Calculated properties

We ran PBEsol on orthorhombic LaRu<sub>2</sub>RhB<sub>2</sub> (#65) and found that its DOS within ~0.2 eV of E<sub>F</sub> is 0.491 states/eV per atom, its Hill shear modulus is 109.6 GPa, its VRH Young's modulus is 283.0 GPa, its ħω_p (directional average) is 4.220 eV, its bulk resistivity × MFP, directional mean is 12.85 10⁻¹⁶ Ω m² and its Poisson's ratio from the Hill-averaged bulk and shear moduli is 0.291.

We ran r2SCAN on monoclinic CuPdNi<sub>2</sub> (#10) and found that its theoretical band gap E<sub>g</sub> is 0.00 eV.

When YScSeS (Cm) is calculated with HSE06, the theoretical band gap E<sub>g</sub> is 0.00 eV.

We ran GW (G0W0 from PBE) on rock-salt calcium telluride (-3.6% equibiaxial strain in (001)) and found that its theoretical min. direct gap is 3.682 eV.

We ran WC on FeRh2In (R-3m) (remark: not the ground state) and found that its DOS within ~0.4 eV of E<sub>F</sub> is 0.908 states/eV per atom and its highest spin magnetic moment among all atomic sites is 3.288 Bohr magnetons.

We ran MS2 on tetragonal RbMg<sub>4</sub>Sb<sub>3</sub> (#123) and found that its ΔH<sub>f</sub> is -0.48 eV per atom.

When monoclinic K<sub>2</sub>AcLaSe<sub>4</sub> (#10) is calculated with SCAN+rVV10, the ΔH<sub>f</sub> is -2.06 eV per atom.

We ran r2SCAN on monoclinic strontium carbonate (#12) and found that its ΔH<sub>f</sub> is -2.45 eV per atom. As measured, SrCO3 (strontianite, Pnma) has a formation enthalpy of -2.525 eV/atom (298 K).

When tetragonal La<sub>2</sub>Mn<sub>4</sub>Al<sub>3</sub>GaC<sub>2</sub> (#107) is calculated with MACE-MPA-0 (machine-learned potential), the cell volume per atom is 15.3 A^3/atom.

When hexagonal LaZnSi (#187) is calculated with PBEsol, the electron-phonon resistivity at 300 K is 74.3 μΩ-cm.

When KAuI2 (C2/m) is calculated with PBEsol, the bulk modulus is 6 GPa.

We ran r2SCAN on tetragonal Ra<sub>2</sub>AuInO<sub>4</sub> (#123) (+1.5% equibiaxial strain in (110)) (remark: without LO-TO splitting) and found that its maximum zone-center phonon frequency (no LO-TO splitting) is 601 cm⁻¹.

When orthorhombic La<sub>2</sub>PtZn (#38) is calculated with PBEsol, the bulk modulus is 61 GPa.

We ran LDA on tetragonal Rh<sub>2</sub>CuSn (#123) and found that its cell volume per atom is 14.2 A^3/atom. In the lab, Rh2CuSn (Fm-3m) shows a volume of 14.51 Å³/atom (diffraction).

When orthorhombic Cd<sub>4</sub>Se<sub>3</sub>Te (#47) is calculated with PET-MAD-S 1.6 (machine-learned potential), the cell volume per atom is 24.3 A^3/atom.

We ran PBEsol on tetragonal HfZrB<sub>2</sub> (#123) (using the HfZrC<sub>2</sub> cell parameters) and found that its theoretical band gap E<sub>g</sub> is 0.00 eV.

When tetragonal In<sub>5</sub>As<sub>4</sub>Sb (#82) is calculated with PET-OMat-S (machine-learned potential), the cell volume per atom is 30.9 A^3/atom.

We ran MACE-MPA-0 (machine-learned potential) on monoclinic Cs<sub>6</sub>B<sub>2</sub>SO<sub>5</sub> (#6) and found that its cell volume per atom is 33.7 A^3/atom.

When orthorhombic Mg<sub>3</sub>TaN<sub>3</sub> (#63) (-1% equibiaxial strain in (100)) is calculated with r²SCAN+SOC, the E<sub>strained</sub> − E<sub>unstrained</sub> is 1.060 meV/atom and the average of the two in-plane principal stresses (tension taken as positive) is -1.319 GPa.

We ran PBEsol on rhombohedral ZnGa<sub>4</sub>P<sub>4</sub>S (#160) (+1% equibiaxial strain in (11-20)) and found that its frequency of the lowest Γ-point optical mode (negative values denote imaginary frequencies) is 54.72 cm⁻¹, its relative permittivity ε<sub>r</sub> (electronic contribution, averaged over directions) is 9.796 and its directionally averaged long-wavelength refractive index is 3.130.

We ran r2SCAN on rhombohedral In<sub>6</sub>GaAs<sub>7</sub> (#160) (remark: without LO-TO splitting) and found that its maximum zone-center phonon frequency (no LO-TO splitting) is 253 cm⁻¹.

We ran r2SCAN on KScZr2O6 (Imm2) and found that its effective mass of electrons is 1.54 m_e.

We ran r2SCAN on cubic ZrPd<sub>2</sub>In (#225) and found that its ΔH<sub>f</sub> is -0.76 eV per atom.

When hexagonal Li<sub>2</sub>Cu<sub>2</sub>SeTe (#187) is calculated with PET-MAD-S 1.6 (machine-learned potential), the cell volume per atom is 18.7 A^3/atom.

When tetragonal scandium tantalate (#119) is calculated with OFR2, the ΔH<sub>f</sub> is -3.27 eV per atom.

When rhombohedral Sn<sub>3</sub>Si<sub>4</sub>C<sub>3</sub> (#160) (+1% equibiaxial strain in (0001)) is calculated with PET-OMat-S (machine-learned potential), the E<sub>strained</sub> − E<sub>unstrained</sub> is 1.584 meV/atom and the average of the two in-plane principal stresses (tension taken as positive) is 1.371 GPa.

We ran r²SCAN+SOC on monoclinic Ba<sub>2</sub>MgIn<sub>3</sub> (#8) (+1.5% equibiaxial strain in (001)) and found that its DOS within ~0.2 eV of E<sub>F</sub> is 0.491 states/eV per atom.

When tetragonal RuCu<sub>8</sub> (#139) is calculated with PBEsol, the ΔH<sub>f</sub> is 0.14 eV per atom.

When tetragonal CoPdNi<sub>2</sub>N (#123) is calculated with vdW-DF-cx (remark: not the ground state), the magnetic moment per atom is 0.00 μB per atom.

When KBrCl2 (R-3m) is calculated with LDA, the effective mass of electrons is 0.86 m_e.

We ran HISS on CdSc2ZrO (P4/mmm) (remark: without LO-TO splitting) and found that its maximum zone-center phonon frequency (no LO-TO splitting) is 498 cm⁻¹.

When Mo2Ru3Ni (P-6m2) (+2.25% shear strain between [11-20] and [1-100]) is calculated with HSE06 (remark: doubtful), the E<sub>strained</sub> − E<sub>unstrained</sub> is 2.675 meV/atom and the shear stress component is 2.676 GPa.